PBE run on ZnTe in F-43m, ε_[001] = +0.8%, uniaxial finished: volume per atom = 29.6 Å^3/atom; vs observed: unstrained ZnTe (F-43m): volume 28.08 Å³/atom (diffraction)
SevenNet-l3i5 (machine-learned potential) run on RuCaO3 in I4/mcm finished: highest Γ-point phonon frequency of the simulation cell = 582.0 cm-1
SevenNet-l3i5 (machine-learned potential) run on WNb in I4_1/amd, -2% isotropic strain within the (110) plane finished: energy relative to the unstrained structure = 11.91 meV per atom, mean in-plane normal stress in the tension-positive convention = -5.860 GPa
GW (G₀W₀@PBEsol) run on HfZrO4 in P-4m2, +2% isotropic strain within the (001) plane finished: calculated electronic band gap = 5.53 eV
PBEsol run on Ge2CO6 in C2, constrained to the Si2CO6 lattice finished: calculated smallest direct gap = 3.987 eV
AM05 run on 15R-SiC in R3m, -0.5% isotropic strain within the (0001) plane finished: electron band mass = 0.35 mₑ; vs observed: unstrained SiC (15R, R3m): electron mass 1 m_e
PET-MAD-S 1.6 (machine-learned potential) run on Al3PAsSb in P3m1, on the lattice of Ga3PAsSb finished: lowest zone-centre optic mode frequency (negative when imaginary) = 57.42 cm-1
LDA run on RuCoNiSi6 in P3m1, +0.75% biaxial strain in the (0001) plane finished: unit-cell edge length a = 3.824 Å, lattice parameter c = 9.407 Å, ρ = 5.398 g/cm3, nearest-neighbor distance averaged over all atoms = 2.305 Å, shortest center-to-vertex distance in the Ru coordination polyhedron = 2.367 Å, largest Ru–ligand distance in the first coordination shell = 2.473 Å
PBEsol run on AlZn in Cm finished: density of states within about 0.2 eV of the Fermi energy = 0.315 states/eV per atom
PBE+U run on Cs2Rb2Fe3O5 in P-1 finished: unit-cell edge length a = 8.258 Å, unit cell dimension b = 8.419 Å, lattice parameter c = 9.167 Å
r2SCAN run on Ni12HgAl3 in P4/mmm finished: calculated electronic band gap = 0.00 eV
PBEsol run on Pd2NiGe2Si in P-4m2, -1.2% biaxial strain in the (001) plane finished: volume per atom = 14.3 Å^3/atom
MACE-MPA-0+D3(BJ) (machine-learned potential) run on SnGeSi2O8 in Pmmm (remark: without LO-TO splitting) finished: ω_max(Γ) = 929 cm-1
LDA run on Al2InScN4 in I-4, -3% isotropic strain within the (001) plane finished: calculated electronic band gap = 2.56 eV
vdW-DF-cx run on baddeleyite TiO2 finished: volume per atom = 9.6 Å^3/atom; vs observed: volume 8.68 Å³/atom (diffraction)
PBEsol run on Sn2GeSi5 in Cm, +0.8% uniaxial strain along [001] finished: unit-cell edge length a = 8.057 Å, unit cell dimension b = 8.115 Å, lattice parameter c = 5.788 Å, ρ = 3.953 g/cm3, nearest-neighbor distance averaged over all atoms = 2.445 Å, shortest center-to-vertex distance in the Sn coordination polyhedron = 2.555 Å